Calculated properties

r2SCAN predicts that Zn3NaBO5 [P1] has a m*_DOS,e of 0.34 m0, an electron effective mass in the lightest direction of 0.33 m0, an effective electron mass mn* in the direction of largest mass of 0.36 m0, a CB to CB+1 separation ΔE at the CBM k-point of 4.36 eV, a m*_DOS,h of 11.30 m0 and a hole effective mass in the lightest direction of 3.82 m0.

HSE06 predicts that KSbBr2F2 [P2/c] has a theoretical energy band gap of 4.17 eV.

r²SCAN+rVV10 predicts that SnIrLu [P-62m] has a width of the energy window where the principal components of Re ε differ in sign of 0.00 eV, a chroma √(a*² + b*²) of 9, a CIELAB L* of 69, a CIE a* of 0.00, a CIE 1976 colour parameter b* of -9 and a minimum plasma frequency over polarization directions of 3.02 eV.

HSE06 gives Rb2Pd3Se4 [Fddd] a theoretical Eg (direct) of 1.84 eV.

r²SCAN+rVV10, harmonic predicts that orthorhombic Cu2GeSe3 [Imm2] (element: Ge) has a r2SCAN wavenumber of the lowest Γ-point optical phonon (negative when imaginary) of 51 1/cm, a highest Γ-point phonon frequency without LO-TO splitting (r2SCAN) of 275 1/cm, a max. phonon freq. (r2SCAN) of 283 1/cm, a first moment of the normalized r2SCAN phonon density of states of 151 1/cm, an upper edge divided by lower edge of the lowest-frequency gap in the r2SCAN phonon spectrum (set to 1 without a gap) of 1.09 and a r2SCAN zero-point vibrational energy of 28.1 meV per atom.

r²SCAN+rVV10 gives In10MoS2 [P3m1] a charge-current spin polarization Pj (majority spin positive) of 0.0 %, a √⟨v_F²⟩ of 10.47 10⁵ m/s, a lowest plasma frequency ωp along any direction of 2.59 eV, a resistivity–MFP product of 12.9 10⁻¹⁶ Ω m², a resistivity times electron mean free path along the axis where the product is smallest of 9.3 10⁻¹⁶ Ω m² and a highest ρλ among the transport axes of 55.4 10⁻¹⁶ Ω m².

r2SCAN gives Ti4N3 [Pm-3m] a volume per atom of 10.7 Å^3/atom.

r2SCAN predicts that RhMg2H7 [Fm-3m] has a volume per atom of 7.2 Å^3/atom.

r²SCAN, at 300 K with vibrations gives BiSrO2I [Cmcm] a mean atomic volume at T = 300 K (r²SCAN, lattice vibrations included) of 23.75 Å^3/atom. Measurements on it find a volume of 22.80 Å³/atom (diffraction).

r2SCAN predicts that Zn2ZrLu [Fm-3m] has a magnetic moment of 0.00 Bohr magnetons per atom.

PBEsol with the coupling to phonons gives AlAg2Sc [Fm-3m] a linear specific heat coefficient of 5.07 mJ/(mol K²).

HSE06 predicts that SnLaLiS4 [Ama2] has a theoretical energy band gap of 3.47 eV.